Computed values

Sr₂Ru₃O₁₀ (space group #2) by r2SCAN → volume 13.3 Å³/atom
NeEr₉Ni₁₈Al₂₇ (space group #191), no spin by r2SCAN → volume 15.3 Å³/atom
Mg₂Ag₃Ga (space group #10) by BEEF-vdW → volume 18.8 Å³/atom
SrAg3As2 (space group R-3m) by r2SCAN → volume 24.6 Å³/atom
YZrB₄ (space group #47) by r2SCAN → volume 11.2 Å³/atom
Ti2ZnGa (space group P4/mmm) by r2SCAN → volume 15.5 Å³/atom
YIn3Al8Sb12 (space group P1) by HSEsol → volume 30.9 Å³/atom
La2Zn2O5 (space group Pnma) by r2SCAN → volume 13.9 Å³/atom
Sr2Mg(BO3)2 (space group C2/m) by r2SCAN → volume 11.3 Å³/atom; vs lab value: volume = 11.35 Å³/atom (113 K, diffraction)
Al₅₄PN₅₃ (space group #146) by r2SCAN → volume 10.6 Å³/atom
LaIr₅ (space group #191) by PBEsol → volume 17.5 Å³/atom; vs lab value: volume = 17.68 Å³/atom (diffraction)
Hf3Ir2In3 (space group P-62m) by r2SCAN → volume 19.6 Å³/atom